HSE06@PBE run on YAl3O6 in R3, #146 finished: computed smallest direct gap = 6.905 eV
DFT-PBEsol run on ZnB4Sn in Pmmm, #47, P = 16 GPa finished: volume = 9.5 Å³/atom
rVV10 run on WSn4S10 in P-3m1, #164 finished: density of states within about 0.4 eV of the Fermi level = 0.192 states/eV per atom
PET-OMat-S+D3(BJ) (machine-learned potential) run on A-type yttrium(III) oxide in P-3m1, #164 finished: volume = 13.5 Å³/atom [experimental value: Y2O3 (Ia-3): volume 14.87 Å³/atom (diffraction)]
DFT-PBE run on ordered Ba0.5Ca0.5O in P4/mmm, #123 finished: computed smallest direct gap = 2.173 eV
hybrid DFT (HSE06) run on InBAlN3 in P2_1, #4 finished: computed smallest direct gap = 3.794 eV
PET-OMAD-S (machine-learned potential) run on Cd2SnS2Se in P3m1 finished: bulk modulus = 29 GPa
PET-OMat-S (machine-learned potential) run on GaAl2N3 in P3m1, +1.5% biaxial strain in the (10-10) plane finished: energy relative to the unstrained cell = 5.887 meV/atom, mean in-plane stress, positive in tension = 5.667 GPa
DFT-PBEsol run on ordered Hf0.5Zr0.5O2 in I4_1/a, #88 finished: volume = 11.0 Å³/atom
DFT-PBE run on ordered InP0.5Sb0.5 in P3m1, #156 finished: formation energy = -0.11 eV/atom
GW (G0W0 from LDA) run on zinc-blende ZnS in F-43m, -2.4% biaxial strain in the (001) plane finished: computed smallest direct gap = 3.401 eV [experimental value: unstrained ZnS (zinc blende, F-43m): band gap 3.68 eV (direct, bulk)]
SevenNet-0 (machine-learned potential) run on WGe2SiO8 in P3 (remark: without LO-TO splitting) finished: highest zone-center phonon = 1018 cm-1
DFT-PBEsol run on cubic perovskite lead metastannate, +2% [001] uniaxial strain, lateral dimensions fixed (remark: doubtful) finished: hole mass (harmonic mean over directions) = 1.450 m_e
DFT-PBEsol run on Li2ScTaS4 in P2/m, #10 finished: density of states within about 0.2 eV of the Fermi level = 0.358 states/eV per atom
PW91 run on ordered Ge0.5Si0.5O2 in P2_1/c, #14, +1% [010] uniaxial strain, lateral dimensions fixed (remark: doubtful: the differences between the cells may be largely numerical noise or rounding) finished: hole mass (harmonic mean over directions) = 1.313 m_e
Tersoff (force field) run on ordered Ge0.25Si0.75 in P3m1, #156, (0001) in-plane biaxial strain of -1.2% (remark: without LO-TO splitting) finished: highest zone-center phonon = 533 cm-1 [experimental value: Ge0.25Si0.75 (diamond-type random alloy, Fd-3m): highest zone-centre phonon 502 cm⁻¹ (film, 300 K, Raman scattering)]
DFT-PBEsol run on LaSiGeTaO8 in I-4m2, +1.5% biaxial strain in the (100) plane, other dimensions held (remark: doubtful) finished: electron effective mass = 2.07 m_e
MACE-MPA-0 (machine-learned potential) run on KLaZr2O6 in Pmm2, #25 finished: volume = 14.8 Å³/atom
PET-MAD-S 1.6 (machine-learned potential) run on InScAl2N4 in Pm finished: bulk modulus = 172 GPa
DFT-PBEsol run on TaS2, sheet, -0.8% biaxial strain in its plane finished: computed band gap = 0.00 eV
DFT-PBEsol run on MgHgZnO3 in P3m1, #156 finished: volume = 11.0 Å³/atom
SCAN run on TlAlO2 in Fd-3m, #227 finished: computed smallest direct gap = 2.647 eV
MACE-MPA-0 (machine-learned potential) run on SrBaRu2O6 in P4/mmm, #123 finished: elastic constant C44 = 67.39 GPa, Poisson's ratio (Hill average) = 0.340, longitudinal speed of sound in a polycrystal = 6.034 km/s, transverse speed of sound in a polycrystal = 2.970 km/s, elastic Debye temperature = 422.2 K
RPBE run on YScSi2O7 in C2, #5, (100) in-plane biaxial strain of +1.6% (remark: doubtful) finished: hole mass (harmonic mean over directions) = 3.325 m_e